DFT results

crystal; symmetry; experimental value; theory; remark; result
AlTi5Sb2; I4/mcm, tetragonal; -; r2SCAN; -; "shear modulus 72 GPa; Young's modulus 182 GPa"
Al2C; P63/mmc; -; Boltzmann equation in r2SCAN; without scattering by electrons; "ratio of the best direction's lattice thermal conductivity to the worst's at 300 K by the Boltzmann equation in r2SCAN 1.20; lattice thermal conductivity in its worst direction at 300 K by the Boltzmann equation in r2SCAN 37.02 W/(m K); mean lattice thermal conductivity at 300 K by the Boltzmann equation in r2SCAN 39.45 W/(m K)"
Ba2TaO4; I4/mmm; -; r2SCAN; -; "shear modulus 57 GPa; Young's modulus 148 GPa"
apatite pentacalcium fluoride triphosphate; -; bulk modulus 98 GPa (fluorapatite); r2SCAN; -; bulk modulus 95 GPa
CoLaN3; C2/m, monoclinic; -; HSE06; -; "calculated least direct gap 1.81 eV; calculated band gap with spin-orbit coupling 1.36 eV"
HgPd6Te2; I4mm, tetragonal; -; r2SCAN+rVV10; -; magnetic moment 0.00 μB/atom
CuNi6Ti; P4/mmm, tetragonal; -; r2SCAN; -; "root-mean-square Fermi velocity 2.89 10⁵ m/s; plasma frequency along a 3.77 eV; plasma frequency along b 3.77 eV; plasma frequency along c 4.14 eV"
V6SnO12; P-1, triclinic; -; r2SCAN+U; -; "density 5.29 g/cm³; energy above competing phases 55 meV/atom"
Zn2AgBO4; I-42m, tetragonal; -; DD-r2SCANH with spin-orbit coupling; -; excess of the least direct gap over the band gap by DD-r2SCANH 0.99 eV
Al4Ta2C5; R-3m, rhombohedral; -; r2SCAN; -; formation energy -0.35 eV/atom
B20 cobalt monosilicide; -; highest zone-centre phonon 420 cm⁻¹ (single crystal, infrared reflectivity); r2SCAN; -; "least Grüneisen parameter of a zone-centre line above 50 cm⁻¹ 1.22; highest zone-centre line's Grüneisen parameter 1.68; highest zone-centre line's slope with pressure 3.02 cm⁻¹ per GPa; highest vibration at Γ, without the longitudinal shift 441 cm⁻¹; highest Raman-active line's slope with pressure 3.02 cm⁻¹ per GPa; bulk modulus under hydrostatic pressure 246 GPa"
LaLiTe2; R-3m, rhombohedral; -; r2SCAN; -; formation energy -1.60 eV/atom